{"compound": "HfAg", "space_group": "P4/nmm", "method": "optB86b-vdW", "unit-cell edge length a [angstrom]": 3.412, "unit-cell parameter c [angstrom]": 6.567}
{"compound": "LuFe₂O₄ (lutetium iron oxide)", "space_group": "#166", "method": "r2SCAN+D3", "remark": "D3 may have made this false", "unit-cell edge length a [angstrom]": 3.412, "unit-cell parameter c [angstrom]": 24.901, "measured": "a = 3.44, c = 25.3 Å (rhombohedral layered, 300 K, hexagonal setting, diffraction)"}
{"compound": "EuIr2Si2", "space_group": "I4/mmm", "method": "rev-vdW-DF2", "unit-cell edge length a [angstrom]": 4.102, "unit-cell parameter c [angstrom]": 10.119, "measured": "a = 4.066, c = 10.022 Å (10 K, synchrotron powder diffraction)"}
{"compound": "CoS₂ (cobalt sulfide)", "space_group": "#205", "method": "PBE+D3", "unit-cell edge length a [angstrom]": 5.434, "measured": "a = 5.535 Å"}
{"compound": "AsRb₃S₁₁Ta₂", "space_group": "#9", "method": "r²SCAN", "unit-cell edge length a [angstrom]": 14.632, "length of lattice vector b [angstrom]": 13.120, "unit-cell parameter c [angstrom]": 9.728, "β angle [deg]": 98.72}
{"compound": "KYbSiS4", "space_group": "P21", "method": "r²SCAN", "unit-cell edge length a [angstrom]": 6.409, "length of lattice vector b [angstrom]": 6.625, "unit-cell parameter c [angstrom]": 8.553, "β angle [deg]": 107.21, "measured": "a = 6.316, b = 6.557, c = 8.571 Å (single crystal, 298 K, single-crystal X-ray diffraction, on the paper's own axes)"}
{"compound": "ErSi2", "space_group": "P6/mmm", "method": "MS2", "unit-cell edge length a [angstrom]": 4.002, "unit-cell parameter c [angstrom]": 3.890, "measured": "a = 3.79, c = 4.085 Å (AlB2 type)"}
{"compound": "AlB2-type Si₂Y", "method": "r2SCANh", "unit-cell edge length a [angstrom]": 4.044, "unit-cell parameter c [angstrom]": 4.014, "measured": "a = 3.83, c = 4.14 Å (diffraction)"}
{"compound": "Tl₄Nb₂S₁₁ (thallium niobium sulfide)", "space_group": "#2", "method": "SCAN", "unit-cell edge length a [angstrom]": 7.908, "length of lattice vector b [angstrom]": 8.962, "unit-cell parameter c [angstrom]": 13.324, "lattice angle α [deg]": 72.21, "β angle [deg]": 88.81, "γ [deg]": 85.49}
{"compound": "ThS (thorium sulfide)", "space_group": "#225", "method": "r2SCAN+D4", "unit-cell edge length a [angstrom]": 5.706, "measured": "a = 5.685 Å (NaCl type, 298 K)"}
{"compound": "hcp Gd", "space_group": "P63/mmc", "method": "B3LYP", "unit-cell edge length a [angstrom]": 3.693, "unit-cell parameter c [angstrom]": 5.962, "measured": "a = 3.636, c = 5.783 Å (α, hcp)"}
{"compound": "1T-Se₂Ti", "method": "HSE", "unit-cell edge length a [angstrom]": 3.551, "unit-cell parameter c [angstrom]": 6.709, "measured": "a = 3.54, c = 6.007 Å (hexagonal)"}
{"compound": "wolframite-type MgO₄W", "method": "r2SCAN+rVV10", "unit-cell edge length a [angstrom]": 4.668, "length of lattice vector b [angstrom]": 5.666, "unit-cell parameter c [angstrom]": 4.910, "β angle [deg]": 90.44, "measured": "a = 4.689, b = 5.675, c = 4.928 Å (wolframite, powder x-ray diffraction, on the paper's own axes)"}
{"compound": "HfRh", "space_group": "Pm-3m", "method": "BEEF-vdW", "unit-cell edge length a [angstrom]": 3.278, "measured": "a = 3.227 Å (diffraction)"}
{"compound": "hcp Cd", "space_group": "#194", "method": "LDA", "unit-cell edge length a [angstrom]": 2.919, "unit-cell parameter c [angstrom]": 5.407, "measured": "a = 2.979, c = 5.619 Å (hexagonal)"}
{"compound": "Ca2CuO3", "space_group": "Immm", "method": "vdW-DF-cx", "unit-cell edge length a [angstrom]": 3.225, "length of lattice vector b [angstrom]": 3.788, "unit-cell parameter c [angstrom]": 12.065, "measured": "a = 3.259, b = 3.779, c = 12.239 Å (diffraction, on the paper's own axes)"}
{"compound": "rock-salt AsGd", "method": "PBE+D3", "unit-cell edge length a [angstrom]": 5.811, "measured": "a = 5.854 Å (diffraction)"}
{"compound": "corundum-type O₃Ti₂", "space_group": "#167", "method": "r2SCANh", "unit-cell edge length a [angstrom]": 5.157, "unit-cell parameter c [angstrom]": 13.546, "measured": "a = 5.155, c = 13.61 Å (corundum)"}
{"compound": "CaC2-type BaO₂", "method": "PBE0", "unit-cell edge length a [angstrom]": 3.803, "unit-cell parameter c [angstrom]": 6.855, "measured": "a = 5.351 Å (tetragonal)"}
{"compound": "rock-salt SrTe", "space_group": "Fm-3m", "method": "BLYP", "unit-cell edge length a [angstrom]": 6.834, "measured": "a = 6.65 Å (rock salt)"}
{"compound": "scheelite-type BaMoO4", "space_group": "I41/a", "method": "LDA", "unit-cell edge length a [angstrom]": 5.515, "unit-cell parameter c [angstrom]": 12.362, "measured": "a = 5.56, c = 12.76 Å (scheelite)"}
{"compound": "CdEuGeSe₄", "space_group": "#40", "method": "HSE", "unit-cell edge length a [angstrom]": 10.904, "length of lattice vector b [angstrom]": 10.768, "unit-cell parameter c [angstrom]": 6.709, "measured": "a = 10.752, b = 10.627, c = 6.674 Å (293 K, X-ray diffraction, on the paper's own axes)"}
{"compound": "alpha-PtTi", "method": "r²SCAN", "unit-cell edge length a [angstrom]": 4.596, "length of lattice vector b [angstrom]": 2.785, "unit-cell parameter c [angstrom]": 4.863, "measured": "a = 4.55 Å (powder, X-ray diffraction, on the paper's own axes)"}
{"compound": "Cs₂CuCl₄ (cesium copper chloride)", "space_group": "#62", "method": "RPBE", "unit-cell edge length a [angstrom]": 10.486, "length of lattice vector b [angstrom]": 8.149, "unit-cell parameter c [angstrom]": 13.098, "measured": "a = 9.77, b = 7.61, c = 12.41 Å (orthorhombic, single crystal, Pnma setting, x-ray diffraction, on the paper's own axes)"}
{"compound": "cubic elpasolite Cs₂F₆KMn", "method": "revPBE", "unit-cell edge length a [angstrom]": 9.421, "measured": "a = 9.067 Å (single crystal, single-crystal X-ray diffraction)"}
{"compound": "Ce15B8N25", "space_group": "R-3c", "method": "r2SCAN+rVV10", "unit-cell edge length a [angstrom]": 14.133, "unit-cell parameter c [angstrom]": 20.873, "measured": "a = 14.5, c = 21.155 Å (diffraction)"}
{"compound": "Lu₅Si₃ (lutetium silicide)", "space_group": "#193", "method": "optB86b-vdW", "unit-cell edge length a [angstrom]": 8.172, "unit-cell parameter c [angstrom]": 6.095, "measured": "a = 8.21 Å"}
{"compound": "WCl6", "space_group": "R-3", "method": "vdW-DF-cx", "unit-cell edge length a [angstrom]": 6.128, "unit-cell parameter c [angstrom]": 16.857, "measured": "a = 6.1, c = 16.71 Å (α)"}
{"compound": "BIn₂O₁₂P₃", "space_group": "#176", "method": "BLYP", "unit-cell edge length a [angstrom]": 8.409, "unit-cell parameter c [angstrom]": 7.970, "measured": "a = 8.17, c = 7.737 Å (293 K, diffraction)"}
{"compound": "O₂₁Pb₄Se₆V₂", "space_group": "#43", "method": "BLYP", "unit-cell edge length a [angstrom]": 12.515, "length of lattice vector b [angstrom]": 26.980, "unit-cell parameter c [angstrom]": 13.929, "measured": "a = 12.215, b = 25.029 Å (single crystal, 296 K, single-crystal X-ray diffraction, on the paper's own axes)"}
{"compound": "rock-salt EuSe", "method": "rev-vdW-DF2", "unit-cell edge length a [angstrom]": 6.045, "measured": "a = 6.191 Å (298 K)"}
{"compound": "KO₆Te₂Y", "space_group": "#62", "method": "BEEF-vdW", "unit-cell edge length a [angstrom]": 13.920, "length of lattice vector b [angstrom]": 6.086, "unit-cell parameter c [angstrom]": 8.927, "measured": "a = 13.563, b = 5.991, c = 8.56 Å (298 K, diffraction, on the paper's own axes)"}